| Crystal | Space group | Theory | Bulk modulus K [GPa] | experimental value |
|---|---|---|---|---|
| NaBaAgPbSe<sub>4</sub> | I-4 | SevenNet-0 (machine-learned potential) | 29 | - |
| TaNb2Si2C5 | P3m1 | SevenNet-0 (machine-learned potential) | 218 | - |
| Ba<sub>3</sub>InO<sub>5</sub> | I4/mcm | MACE-MPA-0 (machine-learned potential) | 58 | - |
| Ag2HgSiSeTe3 | Cm | MACE-MPA-0 (machine-learned potential) | 35 | - |
| CdHgZn2S4 | P-42m | PET-OMAD-S (machine-learned potential) | 67 | - |
| LiNbO3-type magnesium titanium trioxide | - | PBEsol | 172 | MgTiO3 (R-3): bulk modulus = 161 GPa (single crystal, high-pressure single-crystal X-ray diffraction) |
| ScZrF<sub>6</sub> | Fm-3m | SevenNet-0 (machine-learned potential) | 72 | - |
| Ba5SSe4 | Immm | PET-OMat-S (machine-learned potential) | 36 | - |